Computed values

Calculations on TaNi6Cd (space group P4/mmm) (on the lattice of TaNi6In) with r²SCAN yield a basal-plane resistivity due to electron-phonon scattering at 300 K of 15.74 micro-ohm cm, a phonon-limited resistivity along the c axis at 300 K of 33.55 micro-ohm cm, an electron-phonon interaction constant lambda of 0.135 and an electron mean free path at 300 K of 11.94 nm.

With r²SCAN, we obtain for rock-salt LaO (space group Fm-3m) (-1.5% biaxial strain in the (001) plane) (remark: doubtful) a basal-plane resistivity due to electron-phonon scattering at 300 K of 29.06 micro-ohm cm, a phonon-limited resistivity along the c axis at 300 K of 31.36 micro-ohm cm, an electron-phonon interaction constant lambda of 1.068 and an electron mean free path at 300 K of 3.106 nm. In the lab, unstrained LaO (Fm-3m) shows an electron–phonon coupling constant of 0.68 (polycrystal, by McMillan's formula, McMillan equation). In the lab, unstrained LaO (NaCl type, Fm-3m) shows a resistivity of 270 μΩ cm (300 K).

With r²SCAN, we obtain for LaRh2Zn4 (space group I4/mmm) a basal-plane resistivity due to electron-phonon scattering at 300 K of 25.46 micro-ohm cm, a phonon-limited resistivity along the c axis at 300 K of 50.65 micro-ohm cm, an electron-phonon interaction constant lambda of 0.479 and an electron mean free path at 300 K of 5.357 nm.

With GGA-PBEsol, we obtain for PtCu (space group P4/mmm) a basal-plane resistivity due to electron-phonon scattering at 300 K of 6.753 micro-ohm cm, a phonon-limited resistivity along the c axis at 300 K of 6.798 micro-ohm cm, an electron-phonon interaction constant lambda of 0.276 and an electron mean free path at 300 K of 13.36 nm.

Calculations on Rh3Ge2 (space group P-3m1) with r²SCAN yield a basal-plane resistivity due to electron-phonon scattering at 300 K of 6.531 micro-ohm cm, a phonon-limited resistivity along the c axis at 300 K of 7.775 micro-ohm cm, an electron-phonon interaction constant lambda of 0.149 and an electron mean free path at 300 K of 21.99 nm.

Calculations on YV2Al4 (space group I4/mmm) with r²SCAN yield a basal-plane resistivity due to electron-phonon scattering at 300 K of 27.51 micro-ohm cm, a phonon-limited resistivity along the c axis at 300 K of 24.31 micro-ohm cm, an electron-phonon interaction constant lambda of 0.273 and an electron mean free path at 300 K of 7.112 nm.

With r²SCAN, we obtain for ordered ScTe0.5S0.5 (space group P63/mmc) (on the lattice of Y2TeS) (remark: doubtful) a basal-plane resistivity due to electron-phonon scattering at 300 K of 74.08 micro-ohm cm, a phonon-limited resistivity along the c axis at 300 K of 204.7 micro-ohm cm, an electron-phonon interaction constant lambda of 0.197 and an electron mean free path at 300 K of 5.858 nm.

With GGA-PBEsol, we obtain for NbRh2Cu (space group P4/mmm) (on the lattice of ZrRh2Cu) a basal-plane resistivity due to electron-phonon scattering at 300 K of 13.67 micro-ohm cm, a phonon-limited resistivity along the c axis at 300 K of 15.86 micro-ohm cm, an electron-phonon interaction constant lambda of 0.183 and an electron mean free path at 300 K of 17.98 nm.